| Formula | Symmetry | Case | experimental value | Theory | Remark | Cell volume per atom [Å³ per atom] |
|---|---|---|---|---|---|---|
| RbKBr2F2 | Cmcm | - | - | optB88-vdW | - | 25.1 |
| CoB | Cmcm | - | CoB (Pnma): volume = 7.86 Å³/atom (diffraction) | DFT (PBEsol) | - | 7.6 |
| Sn5SSe3Te | R3m | +1.5% uniaxial strain along [0001] | - | DFT (PBEsol) | - | 26.7 |
| Ti3TaGe2 | P-3m1 | - | - | DFT (PBEsol) | - | 15.5 |
| B1 InN | - | - | InN (P63mc): volume = 15.39 Å³/atom (diffraction) | PET-MAD-S 1.6 (machine-learned potential) | - | 12.6 |
| Zr2AgCu | P4mm | - | - | DFT (PBEsol) | - | 18.1 |
| TeO2 | Fdd2 | - | TeO2 (P41212): volume = 14.70 Å³/atom (diffraction) | DFT (PBEsol) | doubtful: it relaxed to a cell whose proportions differ from the given one's by over 8% | 15.4 |
| TaIrCo | P63/mmc | - | - | HSE06 hybrid DFT | - | 13.6 |
| Ti2GaGe3 | Amm2 | - | - | HSE06 hybrid DFT | - | 15.7 |
| W2Re | Cmmm | - | - | MACE-MPA-0 (machine-learned potential) | - | 15.6 |
| BaPbMo2O6 | Fm-3m | - | - | r2SCAN meta-GGA | - | 13.0 |
| SrCaN4 | C2 | - | - | DFT (PBEsol) | - | 13.7 |